DFT results

r2SCAN+D3(BJ) predicts that rhombohedral H₄GeNCl₃ (R3) (at 1 GPa) has a mean atomic volume of 16.7 Å³/atom. GGA-PBEsol gives PbSi6C7 (I-4m2) (remark: doubtful) a mean electronic dielectric constant ε_∞ of 8.012, an average lattice thermal conductivity at room temperature of 135.8 W/mK, a κ_L perpendicular to c at room temperature of 184.8 W/mK, a mean phonon thermal conductivity κ_ph at room temperature, excluding phonon-isotope scattering of 148.7 W/mK and a directionally averaged long-wavelength refractive index of 2.831. WC predicts that tetragonal Al₂Zn₂Sr (I4/mmm) has a formation energy from the elements of -0.30 eV atom⁻¹. HSE06 hybrid DFT gives orthorhombic Al₂STe₂ (Imm2) a calculated energy gap of 3.29 eV. r2SCAN meta-GGA predicts that HgSnBi2 (I-42d) has a formation energy from the elements of 0.11 eV atom⁻¹. r2SCAN+rVV10 gives Hf3TiP4 (P3m1) a mean atomic volume of 17.2 Å³/atom. optB88-vdW predicts that rhombohedral Pb₃Si₂ (R-3m) has a formation energy from the elements of 0.44 eV atom⁻¹. GGA-PBEsol predicts that Sc4Sb3Se (Pm-3m) has an average DOS within approximately ±0.2 eV of the Fermi level of 0.300 states/eV per atom, a Voigt–Reuss–Hill shear modulus of 41.97 GPa, an isotropic Young's modulus in the Voigt–Reuss–Hill (VRH) scheme of 106.2 GPa, an elastic stiffness coefficient c11 of 176.5 GPa, an elastic stiffness coefficient c12 of 24.89 GPa and an elastic stiffness coefficient c44 of 27.62 GPa. GGA-PBEsol gives rhombohedral PbZrO3 (R3m) a lowest ω_opt(Γ) (< 0 if imaginary) of 83.64 cm-1, a mean electronic dielectric constant ε_∞ of 6.007, a directionally averaged long-wavelength refractive index of 2.451 and an optical anisotropy Δn (n_e − n_o) of -0.061. Experiment gives PbZrO3 (Pbam) an electronic permittivity of 4.8 and a refractive index of 2.2 (at 589 nm, greatest principal value). GGA-PBEsol predicts that cubic SnAuMg (F-43m) (on the lattice of MgCuSn) has an average DOS within approximately ±0.2 eV of the Fermi level of 0.313 states/eV per atom, a mean carrier speed at the Fermi energy of 10.80 10⁵ m/s, an intraband plasma frequency ω_p (isotropic average) of 7.325 eV and a ⟨ρλ⟩ (orientational average) of 10.78 10⁻¹⁶ Ω m². GGA-PBEsol gives trigonal Ga₃InP₄ (P3m1) a formation energy from the elements of -0.32 eV atom⁻¹. r2SCAN+D3(BJ) predicts that orthorhombic Li₃Cl₂At (Imm2) (+2.4% biaxial strain in the (001) plane, other dimensions held) has a calculated energy gap of 3.85 eV. HSE06 hybrid DFT predicts that WTi5N3 (P3m1) has an average DOS within approximately ±0.2 eV of the Fermi level of 0.445 states/eV per atom. HSE06 hybrid DFT predicts that cubic ZnPdRhIn (F-43m) has an average DOS within approximately ±0.2 eV of the Fermi level of 0.377 states/eV per atom and a mean carrier speed at the Fermi energy of 6.536 10⁵ m/s. GGA-PBEsol gives cubic TiNa₂TeO₆ (Fm-3m) a static dielectric constant of 49.1. PBEsol+SOC predicts that rhombohedral ErCsS₂ (R-3m) has a magnetic moment of 0.72 μB per atom. GGA-PBEsol predicts that rhombohedral Rh₃IrYCa (R3m) has a calculated energy gap of 0.00 eV. TASK predicts that HfSnSSe3 (P3m1) has a m_e* of 0.45 m0. HSE06 hybrid DFT predicts that tetragonal Pd₂LaMgSi (I-4m2) has a mean atomic volume of 19.8 Å³/atom. MVS predicts that rhombohedral LaCaPTe (R3m) (on the lattice of CaLaAsTe) has a calculated energy gap of 1.46 eV. HSE06 hybrid DFT gives rhombohedral BaNiF₆ (barium hexafluoronickelate(IV)) (R-3m) (+2% uniaxial strain along [1-100]) a calculated E_g^dir of 3.882 eV. r2SCAN+SOC gives tetragonal CuZr₂As₄ (P-4m2) a mean atomic volume of 18.5 Å³/atom. r2SCAN meta-GGA gives cubic TaTiK₂O₆ (Fm-3m) an electron-phonon coupling strength λ of 0.212 and an electron mean free path (EMFP) at room temperature of 4.241 nm. PET-MAD-S 1.6 (machine-learned potential) predicts that tetragonal Zn₂MgS₂Se (I-4m2) has a bulk elastic modulus of 65 GPa. r2SCAN meta-GGA gives BaSrBiF (P4/nmm) (remark: without LO-TO splitting) a top zone-centre optical mode of 203 cm-1. PBEsol+DMFT predicts that tetragonal SnMnSr₂O₆ (I4/m) (-1.2% biaxial strain in the (001) plane) has a long-time d-shell moment in the paramagnet (maximum over sites) of 2.962 μB and an instantaneous d-shell moment (maximum over sites) of 3.161 μB. HSE06 hybrid DFT gives rhombohedral LiZnAs (lithium zinc arsenide) (R-3m) a calculated energy gap of 1.58 eV. Measurements on LiZnAs (F-43m) find a band gap of 1.51 eV (300 K, optical absorption edge). r2SCAN meta-GGA gives tetragonal SnPdAu (P4/nmm) an average DOS within approximately ±0.2 eV of the Fermi level of 0.439 states/eV per atom, an intraband plasma frequency ω_p (isotropic average) of 6.643 eV, an intraband plasma energy for polarisation parallel to the basal plane of 6.421 eV, a free-carrier plasma energy in the c direction of 7.065 eV, a ⟨ρλ⟩ (orientational average) of 10.50 10⁻¹⁶ Ω m² and a resistivity–mean free path product in the basal plane of 11.01 10⁻¹⁶ Ω m². PET-OMat-S (machine-learned potential) predicts that Cu7Ge (Fm-3m) has a formation energy from the elements of 0.00 eV atom⁻¹. r2SCAN meta-GGA predicts that Ti3MoIr2 (Cmmm) (-1% biaxial strain in the (001) plane) has an average DOS within approximately ±0.2 eV of the Fermi level of 0.401 states/eV per atom, an E_strained − E_unstrained of 3.496 meV/atom and a mean in-plane normal stress in the tension-positive convention of -3.452 GPa. GGA-PBEsol predicts that tetragonal AlGa₆YN₈ (P-42m) has a calculated energy gap of 1.72 eV. r2SCAN meta-GGA gives rhombohedral Au₃Na₂KSbAs (R3m) a m_e* of 0.16 m0.